HSE06+D3 predicts that Ni₂P in No. 189 has a local spin moment on Ni of 0.00 μB. rev-vdW-DF2 predicts that wolframite NiWO₄ has a local spin moment on Ni of 1.46 μB. In experiments on it, the ordered moment is 2.25 μB (for Ni, by neutron diffraction, on a single crystal).